When a film, in (110) orientation, of ScAuAg (about 7 Å thick, with Cu for the outermost Ag) is calculated with HSE, the density of states within about 0.2 eV of the Fermi level is 0.554 states/eV per atom. We ran GGA-PBEsol on Rh2NiGa3 (P4/mmm) and found that its density of states within about 0.4 eV of the Fermi level is 0.461 states/eV per atom. When the In_Sn defect (site 2 of 2) in orthorhombic Sn3GeO8 (C222) (1 in 9) is calculated with GGA-PBEsol, the calculated widest gap near the Fermi level is 1.424 eV and the calculated gap between filled and empty levels is 0.000 eV. We ran GGA-PBEsol on tetragonal YScCu2(110) surface (P4/mmm) (4.7 Å film) and found that its work function is 3.29 eV. When monoclinic La2Ag2O5 (C2/m) is calculated with AM05, the density of states within about 0.2 eV of the Fermi level is 0.315 states/eV per atom. We ran r²SCAN on ZrTi3PdAu (I4/mmm) and found that its transverse speed of sound in a polycrystal is 2.077 km/s and its elastic Debye temperature is 268.5 K. When orthorhombic AlGa2N3(100) surface (Cmc21) (9.5 Å film) is calculated with HSE06@PBE, the calculated smallest direct gap is 3.511 eV. Measurements on AlGa2N3 (alloy, P63mc) find a band gap of 4.09 eV (film, photoluminescence peak). We ran r²SCAN+rVV10 on the (10-10) surface of BaNi2Si (R-3m) (11.6 Å film) and found that its surface energy is 1.49 J/m². When monoclinic Ta2CoSi2 (C2/m) is calculated with SevenNet-0 (machine-learned potential), the lowest optical phonon at the zone centre (negative if imaginary) is 55.49 cm⁻¹. When rhombohedral TaNb2Ag6 (R-3m) is calculated with PET-OMat-S (machine-learned potential), the energy of formation is 0.29 eV per atom. When the (100) surface of Rb2SiH5F (I4mm) (11.4 Å film) is calculated with HSE, the surface energy is 0.18 J/m². When the neutral Pd_Si defect in monoclinic Ti8PdSi2Sb4 (C2) (30-atom cell) is calculated with r²SCAN, the density of states within about 0.4 eV of the Fermi level is 0.845 states/eV per atom. We ran GGA-PBEsol on the neutral Va_Co defect (5-fold site) in tetragonal Y2Co3ZnGe4 (P-4m2) (30-atom cell) and found that its density of states within about 0.4 eV of the Fermi level is 0.684 states/eV per atom, its spin polarisation near the Fermi level is -12.24 %, its net spin moment of the cell is 1.783 μB and its largest spin moment on one atom is 0.593 μB. When the neutral Va_Ni defect (site 3 of 5) in tetragonal NbCrNi14 (P4/mmm) (32-atom cell) is calculated with r²SCAN, the density of states within about 0.4 eV of the Fermi level is 1.051 states/eV per atom, the spin polarisation near the Fermi level is -38.31 %, the net spin moment of the cell is 16.57 μB and the largest spin moment on one atom is 2.642 μB. When a film, in (001) orientation, of TaRh (about 11 Å thick ({0001} on the underlying hexagonal axes), with Co for the outermost Rh) is calculated with r²SCAN (remark: doubtful: this method may have relaxed the cell to another structure than the given one), the density of states within about 0.2 eV of the Fermi level is 0.884 states/eV per atom. When tetragonal Ag2ZnBr4 (P-42m) is calculated with GGA-PBEsol, the bulk modulus is 16 GPa. When the neutral Va_Al defect (site 5 of 5) in triclinic Mo2CoAl9 (P1) (36-atom cell) is calculated with GGA-PBEsol, the density of states within about 0.4 eV of the Fermi level is 0.586 states/eV per atom. We ran rev-vdW-DF2 on an atomically thin sheet of trigonal PtSeTe (P-3m1) (3 layers) and found that its work function is 5.26 eV. We ran HSE on Al substituting for Ge in LaPd4Ge2 (P42/mnm) (1 in 8) and found that its density of states within about 0.4 eV of the Fermi level is 0.421 states/eV per atom. When the (100) surface of K2NaScF6 (I4/m) (11.9 Å film) is calculated with HSE12s, the electron affinity is 1.38 eV. We ran r²SCAN+rVV10 on tetragonal LaGe2TaO8 (I-4) and found that its calculated widest gap near the Fermi level is 3.666 eV and its calculated gap between filled and empty levels is 3.666 eV. When an atomically thin sheet of monoclinic TlNbOBr4 (C2) (1 layer) is calculated with r²SCAN, the ionization potential is 6.92 eV. When the Sn_Ga defect in tetragonal InGa2AlSb4 (P-42m) (1 in 8) is calculated with GGA-PBEsol (remark: doubtful), the substitution energy is 0.76 eV. When rhombohedral Mg3Y4Bi(11-20) surface (R-3m) (8.0 Å film) is calculated with HSE12s, the density of states within about 0.2 eV of the Fermi level is 0.833 states/eV per atom.